According to TM, Zr2Co2Ag (Immm) has a theoretical electronic band gap of 0.00 eV.
At the DFT (r2SCAN) level, In5ZnRh4La2 (Cmmm) shows a maximum zone-centre phonon frequency ω_max of the modelled cell of 243.1 cm-1.
At the PET-OMAD-S (machine-learned potential) level, spinel Mg2GeO4 (ε_[001] = +2.4%, uniaxial) shows a strain energy Es of 3.776 meV per atom and an applied uniaxial stress (σ > 0 for tension) of 4.897 GPa.
At the DFT (r2SCAN) level, In5N2PAs2 (R3m) (biaxial ε∥ = +2.4%, (0001) plane) (remark: without LO-TO splitting) shows a top zone-centre optical mode of 525 cm-1.
According to hybrid DFT (HSE06), NaCl-type InTe (+1.5% shear deformation between [001] and [110]) has a theoretical electronic band gap of 0.00 eV. Experimentally, unstrained InTe (tetragonal TlSe-type, I4/mcm) has a band gap of 0.4 eV (77 K, scanning tunnelling spectroscopy).
At the PET-MAD-S 1.6 (machine-learned potential) level, Nb3N (R-3c) shows an E_form of -0.71 eV per atom.
According to MACE-MPA-0 (machine-learned potential), AgLiAu6 (Cmmm) (ε_[010] = +0.75%, uniaxial) has a strain energy Es of 0.139 meV per atom and an applied uniaxial stress (σ > 0 for tension) of 0.343 GPa.
At the hybrid DFT (HSE06) level, AuAg2Nb (I4/mmm) shows a theoretical electronic band gap of 0.00 eV.
At the DFT (r2SCAN) level, Hf4N (Cmmm) (using the Ti4N cell parameters) shows a minimum optical phonon frequency ω_min at the Γ point (imaginary modes negative) of -33.77 cm-1.
According to MGGAC, Pb3Mg2S3Se2 (R-3m) has a theoretical smallest direct gap of 1.551 eV.
At the hybrid DFT (HSE06) level, InAl2Ir3Ru3Zr3 (Imm2) shows a theoretical electronic band gap of 0.44 eV.
At the DFT (r2SCAN) level, Al3In3P2As4 (P3m1) (remark: without LO-TO splitting) shows a top zone-centre optical mode of 435 cm-1.
According to DFT (r2SCAN), AuAgSr2O4 (C2/m) (biaxial ε∥ = +1%, (100) plane) has a theoretical smallest direct gap of 1.138 eV.
According to MACE-MPA-0 (machine-learned potential), V2CaO6 (C2/m) (ε_[001] = -0.5%, uniaxial) (remark: doubtful: it relaxed to a cell whose proportions differ from the given one's by over 8%) has a mean atomic volume of 16.2 Å³/atom.
At the DFT (LDA) level, GeB2Se4 (I422) shows a theoretical smallest direct gap of 1.341 eV.
At the DFT (r2SCAN) level, Cu3ScY2O6 (C2/m) shows an a of 5.934 Å, a cell length b of 10.28 Å, a lattice parameter c of 6.005 Å, a theoretical density of 4.893 g/cm^3, a mean distance to the closest neighbouring atom of 1.916 Å and an interaxial angle β in the conventional cell of 109.2 deg.